Computed values

We ran DFT (PBEsol) on zinc-site scandium in chalcopyrite ZnSnP2 (1 in 10) and found that its computed width of the largest electronic gap close to EF is 0.912 eV and its computed electronic gap between occupied and empty levels is 0.000 eV. Measurements on undoped ZnSnP2 (chalcopyrite, I-42d) find a band gap of 1.64 eV (photoelectrochemical measurement). We ran r²SCAN+D3(BJ)-ATM on perovskite LaLuO3 and found that its computed width of the largest electronic gap close to EF is 4.646 eV and its computed electronic gap between occupied and empty levels is 4.646 eV. Measurements on it find an optical gap of 5.6 eV (at an unstated temperature, on a single crystal).